Compound  Space group  System  Method  Result  expt.
C8H6S2  P21/c  uniaxial [001] strain of -0.75%  HSE06+D3  lattice constant a 8.607 angstrom; b-axis length 5.816 angstrom; length of lattice vector c 8.120 angstrom; ρ 1.445 g/cm3; mean NN distance 1.195 angstrom; shortest H nearest-neighbour distance 1.079 angstrom  C8H6S2 (P21/c): a = 7.734, b = 5.729, c = 8.933 Å (single crystal, 133 K, single-crystal X-ray diffraction, on the paper's own axes)
C3S8  P-1  at 1 GPa  HISS  calculated min. direct gap 2.919 eV  -